First-principles data

compound & space group & case & method & remark & result & experiment \\
\hline
B20 ruthenium monosilicide & - & Br replacing Si, at the chemical-potential limit giving the lowest formation energy, Δμ(Br) = -1.08 eV, Δμ(Si) = -1.32 eV (elemental references) & r2SCAN with HSE06 band edges & an unsure finite-size correction; the defect may not keep this charge in a larger cell; not checked against measurements & defect formation energy ΔHD,q (q = +3, EF = EV) 4.92 eV & - \\
dried a-SiO2 substrate with strained Si exposed at the surface and free OH at 1.4 groups/nm² & - & reaction [C4H9S]* + Hf(NMe2)4 → NMe2* + [C4H9S]Hf(NMe2)3 (Hf(NMe2)4 = tetrakis(dimethylamido)hafnium) at a full inhibitor layer of butanethiol (bound by BuSH → C4H9S* + H*; 0.7 per nm²), cell footprint 1.45 nm² & HSE06-D3(BJ)//r2SCAN+rVV10 & not checked against measurements; one patch of a glass that a learned potential made; the slab has a lower form & ΔEr for forming the adsorbed products from the non-interacting reactants -1.12 eV & - \\
gas-phase ion-pair formation e⁻ + GaH2(OMe) → GaH(OMe)⁺ + H⁻ + e⁻ & - & - & r2SCAN-D4//ωB97X-D3(BJ) & not checked against measurements & thermodynamic energy threshold E_thr at 0 K 9.77 eV & - \\
P42/nmc-phase HfO2 whose cation sites are 3.12% Mg and whose O sites are 1.56% vacant, the vacancies compensating the dopant & - & lattice-matched to the polar phase's (001) plane under -2% biaxial strain, own minimum-energy orientation, cation disorder from a single Hf31MgO63 SQS & DFT (PBEsol) & not checked against measurements & pseudocubic short-axis length 4.915 Å; intermediate pseudo-cubic cell parameter 5.116 Å; longest pseudocubic lattice constant 5.185 Å & - \\
the aqueous reaction H2O2 + Si(OH)(PH2)(SiH3)2 → H2O + Si(OH)(PH2)(SiH3)(OSiH3) & - & undissociated molecules at 1 mol/L in pure water, no explicit solvent & ωB97M-V/SMD//B3LYP-D4 & checked against only a few measurements & reaction free energy at 25 °C -525.3 kJ mol⁻¹; electronic reaction energy -541.1 kJ mol⁻¹ & - \\
gaseous Hf(NMe2)4(SMe2) & - & - & PBE0-D3(BJ) & - & dipole moment of the molecule, μ 3.04 D; E_HOMO -5.23 eV; computed HOMO–LUMO gap 4.88 eV; zero point energy 1055.6 kJ mol⁻¹; standard molar entropy at 298 K 730 J/(mol K); ω of the strongest IR band (harmonic) 2951 cm^-1 & - \\
reduced-density amorphous InGaZnO4 (ρ = 5.53 g cm⁻³) & - & Zn atom (bonded to 4 O; to 5 O without the defect; 3.69 Å from the defect) at interstitial H (charge +1; as a hydroxyl; nearest metals Zn at 2.4 Å, In at 2.6 Å, In at 2.7 Å, Ga at 2.9 Å and In at 3.4 Å) & DFT (r2SCAN) & such values missed their lab check; a learned potential made the glass; includes a lasting rearrangement of the glass & ⁶⁷Zn quadrupolar coupling constant C_Q 17.5 MHz; electric-field-gradient (EFG) asymmetry η 0.77 & - \\
dissociation of gaseous ZrCl3(NC4H8)⁺ into ZrCl2(NC4H8) and Cl⁺ & - & ligand: pyrrolidino & ωB97M-V//ωB97X-D3(BJ) & not checked against measurements & dissociation energy at 0 K 9.76 eV & - \\
Si(100)-(2×1), with one H on each dimer atom & - & band of the antisymmetric B-Cl stretch of Cl bonded to B (one mode per cell) at the reacting site after the step Si-H* + BCl3 → Si-BCl2* + HCl, 1.2 nm² cell & r2SCAN+rVV10 & the product may have lower forms & harmonic frequency ω 879 cm^-1 & - \\
gas-phase reaction Li(OiPr) → LiH + Me2CO & - & - & PBE0-D3(BJ)//ωB97M-V & not checked against measurements; the saddle lies below the separated products & single-step barrier height in enthalpy at 298 K 113.6 kJ mol⁻¹ & - \\
tungstia & No. 14 & Y replacing W, Δμi = 0 for all elements, relative to the elemental phases & rev-vdW-DF2 with HSE06 band edges & not checked against measurements & defect formation enthalpy with the Fermi energy at midgap 2.09 eV; favored charge state for the Fermi level at the gap center -3 e & - \\
SOCl2 adsorbed on TiN(111), with a full layer of NH in the places of the next N & - & coverage 1.08 per nm², intact & rev-vdW-DF2 & an idealized termination; at best metastable, as a reacted form is lower in r2SCAN+rVV10; a bond of the surface opens & shortest bond from adsorbate O to surface Ti 1.90 Å & - \\
reaction of the OH⁻ ion with Si(GeH3)2(SiH3)-H (a cluster model of SiGe) in water that breaks the Si-H bond & - & with 3 extra explicit water molecules and 1 M etchant, via an associative route & ωB97M-V/SMD//B3LYP-D4 & this method missed its lab check; in ωB97M-V/SMD it lies below a neighboring minimum, so is no barrier from that side & free energy of the H-transfer transition state TS3 relative to the isolated reactants at 25 °C 58.8 kJ mol⁻¹ & - \\
amorphous mixed oxide of indium, gallium and zinc in the atomic proportions 4:1:1 & - & In atom (neighbours O at 2.13, 2.14, 2.17, 2.27 and 2.34 Å; H at 1.85 Å; nearest metal In at 3.15 Å; 1.84 Å from the defect) at interstitial H (charge -1; as H on metal; nearest metals In at 1.8 Å, In at 1.9 Å, Zn at 3.1 Å, In at 3.3 Å and Ga at 3.3 Å) & LAK on r2SCAN geometries & such values missed their lab check, which had only other elements; a learned potential made the glass; usually not the lowest form at this charge & C_Q (e²qQ/h) of ¹¹⁵In 289 MHz; electric-field-gradient (EFG) asymmetry η 0.17 & - \\
delta-Ni3Ta & - & axes a < c < b & DFT (r2SCAN) & - & a 4.207 Å; b-axis length 5.060 Å; cell length c 4.506 Å & a = 4.24, b = 5.1, c = 4.52 Å (diffraction, on the paper's own axes) \\
tungsten vacancy in amorphous W50Si20N30 & - & mean across local environments, one per site & DFT (r2SCAN) & not checked against measurements; a learned potential made the glass; sites were chosen for an easy hop of the host's atom & jump barrier of a neighbouring W atom into the vacant site 1.21 eV & - \\